crystal & symmetry & case & functional & remark & computed smallest direct gap [eV] & measured \\
\hline
α-quartz SiO2 & P3121 & -1% biaxial strain in the (0001) plane & HSE06 & - & 7.765 & unstrained SiO2 (P42/mnm): optical gap 8.75 eV (single crystal, 290 K, optical absorption threshold) \\
alpha-PbCsI$_3$ & Pm-3m & - & HSE06+D3(BJ) & - & 2.010 & - \\
4H-SiC & - & -1% biaxial strain in the (11-20) plane & PBE0@PBE & - & 5.094 & unstrained SiC (3C, F-43m): smallest direct gap 6.0 eV (298 K) \\
NbTaO$_2$Se$_2$ & - & isolated sheet & r2SCAN & - & 0.367 & - \\
tetragonal perovskite NbKO$_3$ & - & +0.8% uniaxial strain along [100] & GW (G0W0 from LDA) & - & 3.730 & - \\
AlYScN$_3$ & I4mm & - & GW (G0W0 from PBEsol) & - & 1.329 & - \\
K2Hg3Te4 & P-43m & at 1 GPa & HSE06@PBE & - & 0.683 & - \\
alpha-GeTe & R3m & -1.6% biaxial strain in the (11-20) plane & revPBE+SOC & doubtful: the gap is so narrow that the bands may be crossed or inverted & 0.319 & - \\
Sc5InAlN7 & Cm & - & revTPSS & - & 1.129 & - \\
double perovskite TaScBa$_2$O$_6$ & Fm-3m & - & HSE03 & - & 4.375 & band gap 4.66 eV (powder, diffuse reflectance) \\
InSc$_7$N$_8$ & P2/m & at 12 GPa & r2SCAN & - & 0.719 & - \\
HfCl4 & P2/c & -0.75% biaxial strain in the (001) plane & PBE+D3(BJ) & - & 3.985 & - \\
Pb4SSeTe2 & Pm & - & rev-vdW-DF2 & - & 0.428 & - \\
HgCaF$_2$I$_2$ & R-3m & - & HSE06@PBE & - & 4.012 & - \\
In6Se5S & Cm & - & PBE+D3(BJ) & - & 0.380 & - \\
Al$_2$GaScN$_4$ & P-42m & -0.8% biaxial strain in the (001) plane & B3LYP & - & 5.262 & - \\